{"compound": "intermetallic HfNi6Sn", "space_group": "P4/mmm, no. 123", "method": "PET-OMat-S (machine-learned potential)", "volume per atom [Å^3/atom]": 12.9}
{"compound": "intermetallic AlCu", "space_group": "P6/mmm, no. 191", "system": "+1.2% uniaxial strain along [1-100]", "measured": "unstrained AlCu (C2/m): volume 14.03 Å³/atom (diffraction)", "method": "AM05", "volume per atom [Å^3/atom]": 14.9}
{"compound": "Ba2Cu2CoO2Se2", "space_group": "I4/mmm, no. 139", "method": "PBEsol", "volume per atom [Å^3/atom]": 17.5}
{"compound": "cesium nickel oxide (Cs2NiO2)", "space_group": "I4/mmm, no. 139", "method": "r²SCAN50", "volume per atom [Å^3/atom]": 26.0}
{"compound": "intermetallic Ir3PtCu4", "space_group": "P4/mmm, no. 123", "method": "PET-OMAD-S (machine-learned potential)", "volume per atom [Å^3/atom]": 12.9}
{"compound": "rubidium potassium beryllium phosphide (Rb2K2BeP2)", "space_group": "R-3m, no. 166", "method": "PBEsol", "volume per atom [Å^3/atom]": 33.2}
{"compound": "molybdenum nitride (MoN)", "space_group": "P63/mmc, no. 194", "system": "+0.5% uniaxial strain along [0001]", "measured": "unstrained MoN (P63mc): volume 10.01 Å³/atom (diffraction)", "method": "MACE-MPA-0 (machine-learned potential)", "volume per atom [Å^3/atom]": 10.0}
{"compound": "Hf3TaCN3", "space_group": "Pm-3m, no. 221", "method": "AM05", "volume per atom [Å^3/atom]": 11.4}
{"compound": "sodium copper arsenide (Na2CuAs)", "space_group": "Cmcm, no. 63", "system": "+1% uniaxial strain along [001]", "method": "r²SCANh", "volume per atom [Å^3/atom]": 20.8}
{"compound": "Al4AsS3", "space_group": "I4/mmm", "method": "CHGNet 0.3.0 (machine-learned potential)", "volume per atom [Å^3/atom]": 18.6}
{"compound": "rubidium gold selenide (RbAuSe)", "space_group": "Cmcm, no. 63", "measured": "volume 31.76 Å³/atom (diffraction)", "method": "PET-OMAD-S (machine-learned potential)", "volume per atom [Å^3/atom]": 31.9}
{"compound": "potassium tantalum oxide (KTaO3)", "space_group": "R-3, no. 148", "measured": "KTaO3 (Pm-3m): volume 12.69 Å³/atom (298 K, diffraction)", "method": "LDA", "volume per atom [Å^3/atom]": 14.4}
{"compound": "ZrTeSe2S2", "space_group": "P-1", "method": "rVV10", "volume per atom [Å^3/atom]": 25.9}
{"compound": "RuAl2", "space_group": "I4/mmm", "method": "HISS", "volume per atom [Å^3/atom]": 13.5}
{"compound": "ordered Hf0.25Ti0.75Se2", "space_group": "P1, no. 1", "method": "SevenNet-0+D3(BJ) (machine-learned potential)", "remark": "doubtful: it relaxed to a cell whose proportions differ from the given one's by over 8%", "volume per atom [Å^3/atom]": 20.3}
{"compound": "BAl3SbAs3", "space_group": "P3m1, no. 156", "method": "r2SCAN", "volume per atom [Å^3/atom]": 22.2}
{"compound": "ordered Cd0.75Mg0.25Se0.75Te0.25", "space_group": "P3m1, no. 156", "method": "PBEsol", "volume per atom [Å^3/atom]": 29.3}
{"compound": "intermetallic Au3Ag2", "space_group": "I4/mmm, no. 139", "method": "PBEsol", "volume per atom [Å^3/atom]": 16.8}
{"compound": "ordered NaSn0.5Ge0.5Cl3", "space_group": "R3, no. 146", "method": "r2SCAN", "volume per atom [Å^3/atom]": 30.2}
{"compound": "silver phosphide (AgP2)", "space_group": "P21/c, no. 14", "system": "+1% biaxial strain in the (100) plane", "measured": "unstrained AgP2 (P21/c): volume 18.76 Å³/atom (diffraction)", "method": "PET-OMat-S (machine-learned potential)", "volume per atom [Å^3/atom]": 19.4}
{"compound": "intermetallic CoZn", "space_group": "Pm-3m, no. 221", "method": "HSE06", "remark": "doubtful", "volume per atom [Å^3/atom]": 13.8}
{"compound": "ordered Cd0.25Zn0.75S0.75Se0.25", "space_group": "P3m1, no. 156", "method": "Stillinger-Weber (force field)", "volume per atom [Å^3/atom]": 21.8}
{"compound": "Ru3As10P2", "space_group": "P-1", "method": "r²SCAN+D3(BJ)-ATM", "volume per atom [Å^3/atom]": 18.3}
{"compound": "ordered Ba0.5Sr1.5Zn", "space_group": "P4mm, no. 99", "system": "+2% uniaxial strain along [001]", "method": "r2SCAN", "volume per atom [Å^3/atom]": 39.4}